Calculations on kesterite-type Ag2ZnGeS4 with hybrid DFT (HSE06) yield a calculated bandgap of 2.2 eV. In the lab, Ag2ZnGeS4 (phase not stated) shows a band gap of 2.5 eV (powder).

Calculations on the (011) surface of KYGeS4 in P21 with DFT (r2SCAN) yield an E$_{surf}$ of 0.3 J m-2.

With DFT (r2SCAN), we obtain for Sn$_2$Te$_3$ in No. 166 an enthalpy of formation of -0.2 eV/atom.

Calculations on Mo3S4 in R-3 with DFT (PBEsol) yield a crystallographic density D$_x$ of 5.29 g/cm3, an E$_{hull}$ (compound itself excluded from the hull) of 63 meV/atom and a DOS at E$_F$ of 0.50 per eV per atom. Experimentally, it has a density of 5.2 g/cm³ (X-ray density from lattice parameters).

Calculations on LiRuF$_6$ in No. 148 (start: r²SCAN) with G0W0 from r2SCAN yield a fundamental gap from single-shot GW on top of r²SCAN of 4.85 eV, a smallest same-spin direct gap from G0W0 on top of r²SCAN of 4.92 eV, an energy separation between spin-up and spin-down conduction band edges from one-shot GW on r2SCAN of 0.00 eV and an exchange splitting of the valence band maximum from G₀W₀ on top of r²SCAN of 0.00 eV.

With G0W0 from HSE06 (with r2SCAN's spin-orbit coupling added), we obtain for Li$_3$LaAs$_2$ in No. 164 (start: HSE06) a smallest direct quasiparticle gap from G0W0 on top of HSE06, including SOC of 1.50 eV and an excess of the smallest direct quasiparticle bandgap over the fundamental one in one-shot GW from HSE06, with spin–orbit interaction of 0.54 eV.

Calculations on Sr$_2$Zr$_7$O$_{16}$ in No. 148 with Boltzmann equation in the hybrid HSE06 yield a κ$_C$/(κ$_P$ + κ$_C$) at room temperature (phonon BTE, HSE06) of 12.60 %, a lattice thermal conductivity anisotropy ratio κ$_{max}$/κ$_{min}$ at room temperature (BTE, HSE06) of 1.18, a HSE06 lattice thermal conductivity along the least conductive direction at room temperature of 5.43 W/(m K), a mean relative phonon linewidth at room temperature (BTE, HSE06) of 2.42 % and an average κ$_L$ at room temperature (HSE06, BTE) of 5.75 W/(m K).

Calculations on Mg$_2$Zn$_3$Al in No. 166 with G0W0 from r2SCAN yield a hot-electron lifetime at 2 eV (G0W0) of 10.8 fs, a hot-electron inelastic mean free path at 2 eV calculated with G0W0 of 13.8 nm, a hot-electron inelastic mean free path at 5 eV calculated with G0W0 of 3.31 nm, an inelastic lifetime τ of 2 eV holes in the G0W0 approximation of 10.5 fs and a G0W0 hole inelastic mean free path at 2 eV of 10.1 nm.

With DFT (r2SCAN), we obtain for Na$_3$Ti$_8$O$_{16}$ in No. 6 an enthalpy of formation of -3.1 eV/atom.

Calculations on the (10-12) surface of theta-Ni2Si in P63/mmc (no spin) with DFT (PBEsol) yield a work function Φ of 5.0 eV. When Ni2Si (Pnma) is measured, the work function is 4.79 eV (polycrystal).

Calculations on ThBe$_{13}$ in No. 226 with DFT (r2SCAN) yield a magnetic moment per atom of 0.0 μB per atom.

Calculations on Bi$_{10}$Te$_3$ in No. 166 with hybrid DFT (HSE06) yield a calculated bandgap of 0.0 eV.

With DFT (r2SCAN), we obtain for SrLa2Ga6 in P6/mmm a cell volume per atom of 24 Å³/atom.

Calculations on 1T-MoS$_2$(0001) with r2SCAN+rVV10 yield a work function Φ of 5.3 eV. Measurements on MoS2 (P63/mmc) find a work function of 3.9 eV (UPS).

With DFT (r2SCAN), we obtain for ScGa in Cmcm a cell volume per atom of 20 Å³/atom. As measured, it has a volume of 19.98 Å³/atom (diffraction).

Calculations on Sc2ZnSi2 in C2/m with DFT (r2SCAN) yield an electrical resistivity due to phonon scattering at room temperature in the direction of highest conductivity (r²SCAN plus any spin-orbit coupling correction) of 48.39 μΩ cm.